Computed values

According to DFT (PBEsol), Zn2SnRb2Te4 in C2/m has an enthalpy of formation of -0.61 eV per atom. At the PET-MAD-S 1.6 (machine-learned potential) level, ordered Cs0.5Rb0.5AgS in P4mm shows a bulk modulus K of 24 GPa. According to DFT (r2SCAN), MgSiF6 in Fm-3m has an enthalpy of formation of -3.60 eV per atom. At the PET-MAD-S 1.6 (machine-learned potential) level, CuLaO2 in P63/mmc (remark: without LO-TO splitting) shows a highest-frequency Γ mode without LO–TO splitting of 704 cm^-1. In the lab, CuLaO2 (3-layer polytype, R-3m) shows a highest zone-centre phonon of 652 cm⁻¹ (powder, Raman). According to HSE03, L12 Fe3Ga in Pm-3m (+2% biaxial strain in the (001) plane) (remark: without LO-TO splitting) has a highest-frequency Γ mode without LO–TO splitting of 292 cm^-1. According to WC, RuPd3Al4 in Im-3m (remark: doubtful: it includes the strain energy of another functional's geometry) has an excess enthalpy over a mechanical mixture of Pm-3m PdAl and Pm-3m RuAl of -24.25 meV per atom. At the hybrid DFT (HSE06) level, ZnCd2S2Te in Imm2 shows a calculated band-gap energy of 1.42 eV. According to PET-MAD-S 1.6 (machine-learned potential), AgTe2S in Cm has an enthalpy of formation of 0.02 eV per atom. According to r2SCAN+SOC, Ga5P4As in I-4m2 has an atomic volume of 20.7 Å^3/atom. At the HISS level, W3Nb in Immm shows a lowest ω_opt(Γ) (< 0 if imaginary) of 165.2 cm^-1. At the MS-B86bl level, ordered GaTe0.25Se0.75 in Pm (remark: doubtful: it includes the strain energy of another functional's geometry) shows an excess enthalpy over a mechanical mixture of R3m GaSe and R3m GaTe of 13.46 meV per atom. At the DFT-LDA level, Al3Pt in R-3m shows a calculated band-gap energy of 0.00 eV. According to PET-OMat-S (machine-learned potential), Pt3W2Nb in P4/mmm has an atomic volume of 15.9 Å^3/atom. At the DFT (PBEsol) level, Co2SnPb3 in Fmm2 (remark: doubtful: the cell and its end members may not have kept one structure) shows an excess enthalpy over a mechanical mixture of I4/mcm CoSn2 and I4/mcm CoPb2 of 16.29 meV per atom. According to DFT (PBEsol), IrPbCsH6 in P3m1 has a lowest ω_opt(Γ) (< 0 if imaginary) of 49.62 cm^-1, a mean high-frequency relative permittivity of 5.340, a n_avg (long-wavelength limit, mean over directions) of 2.311 and a birefringence (ne − no) of -0.499. According to DFT (r2SCAN), ordered Mg0.4Hg0.2Cd0.4S in I-4m2 (at 1.5 GPa) (remark: without LO-TO splitting) has a highest-frequency Γ mode without LO–TO splitting of 375 cm^-1.